compound & space group & case & measured & functional & result \\
\hline
GdSBr & P2$_1$/c, No. 14 & - & - & PBE+U & largest on-site spin moment 6.870 μB \\
CuFeMn$_2$O$_6$ & R3, No. 146 & - & - & r2SCAN meta-GGA & largest on-site spin moment 3.667 μB \\
SiZrO$_4$ & P2$_1$, No. 4 & - & - & GGA-PBE & mean bond length between the Si site and its 7 nearest neighbours 2.095 Å \\
Hg3Zn3TeS2Se3 & P31m & - & - & PET-OMat-S (machine-learned potential) & stiffness matrix element C44 17.10 GPa; Poisson's ratio (Voigt–Reuss–Hill average) 0.321; longitudinal wave speed c$_L$ in a polycrystal 3.418 km s⁻¹; S-wave velocity of the polycrystalline material 1.755 km s⁻¹; Debye temperature (elastic) 195.7 K \\
NbSi5C6 & P3m1 & - & - & PET-OMat-S (machine-learned potential) & volume 11.1 Å³ per atom \\
Sn$_3$SiO$_8$ & C2/m, No. 12 & +1% equibiaxial strain in (001) & - & r2SCAN meta-GGA & directionally averaged hole effective mass (harmonic mean) 1.513 m0; E$_{strained}$ − E$_{unstrained}$ 2.079 meV atom⁻¹; half-trace of the in-plane stress tensor (compression negative) 3.309 GPa \\
Rb$_2$CrF$_6$ & Fm$\bar{3}$m, No. 225 & - & volume = 17.20 Å³/atom (diffraction) & MACE-MPA-0 (machine-learned potential) & volume 20.6 Å³ per atom \\
Hf$_3$ZrC$_3$O & Pmmm, No. 47 & - & - & DFT-LDA & computed band-gap energy 0.00 eV \\
NbNiGe$_2$Si$_2$ & C2, No. 5 & 10 GPa & - & PET-OMAD-S (machine-learned potential) & volume 13.6 Å³ per atom \\
CoZnO$_2$ & Cm, No. 8 & - & - & GGA-PBEsol & density 5.657 g/cc; nearest-neighbor distance averaged over all atoms 1.930 Å; a 5.484 Å; unit-cell parameter b 3.190 Å; unit-cell edge length c 5.246 Å; interaxial angle β in the conventional cell 90.03 deg \\
Cs$_2$SnBrClI$_4$ & I4mm, No. 107 & (001) biaxial strain, ε$_∥$ = +3%, ε$_⊥$ = 0 & - & DFT-LDA & E$_{strained}$ − E$_{unstrained}$ 10.04 meV atom⁻¹; half-trace of the in-plane stress tensor (compression negative) 1.342 GPa \\
AuAg$_2$In$_2$ & Aea2, No. 41 & 4 GPa & - & r2SCAN meta-GGA & a 7.399 Å; unit-cell parameter b 5.734 Å; unit-cell edge length c 9.584 Å; density 10.49 g/cc; nearest-neighbor distance averaged over all atoms 2.741 Å; shortest Ag nearest-neighbour distance 2.732 Å \\